First-principles data

| Crystal | Symmetry | expt. | Method | Result |
|---|---|---|---|---|
| β-K2SO4-type Ba₂SiO₄ | - | volume = 15.84 Å³/atom (diffraction) | AM05 | volume 15.9 Å³/atom |
| Th3P4-type Nd₃Te₄ | - | a = 9.43 Å (diffraction) | r2SCAN | lattice constant a 9.565 Å |
| tetragonal K₂Ce(PO₄)₂ | I4₁/amd, #141 | K2Ce(PO4)2 (P21/c): band gap = 2.46 eV (optical absorption) | B3LYP | calculated band gap 3.32 eV |
| B2 TlCl | - | formation enthalpy = -204.1 kJ/mol (298 K) | r2SCANh | formation energy -1.18 eV/atom |